Computed values

LiNbS2 (P3m1) / GGA-PBE (remark: doubtful: it includes the strain energy of another functional's geometry) / relative energy vs. P63/mmc ordering 221.1 meV per atom
InAuO (P-42m) / SevenNet-l3i5 (machine-learned potential) / volume per atom 19.7 Å^3/atom
Ru9Pt (P-6m2) / r²SCAN / volume per atom 13.7 Å^3/atom
BaSrTa2O6 (Amm2) / GGA-PBEsol / volume per atom 13.3 Å^3/atom
Hg2AsI (P3m1) / GGA-PBEsol / E_form -0.06 eV atom⁻¹
Y2Sc2InGa2N7 (Imm2), +1% biaxial strain in the (010) plane / GGA-PBEsol / calculated energy band gap 1.00 eV
Mg3Cu2O4Cl2 (I4/mmm) / r²SCAN+D3(BJ) / calculated energy band gap 0.00 eV
delta-HfN / PET-OMat-S (machine-learned potential) / arithmetic mean of the Voigt and Reuss shear moduli 134.8 GPa / Young's modulus E in the Hill approximation 343.7 GPa / C11 521.7 GPa / C12 121.2 GPa / C44 103.2 GPa / VRH Poisson's ratio 0.275 [experiment: shear modulus 202 GPa (cubic), Young's modulus 530 GPa (fcc), C11 679 GPa (rock salt), C12 119 GPa (295 K, neutron scattering), C44 150 GPa (295 K, neutron scattering), Poisson's ratio 0.25 (cubic)]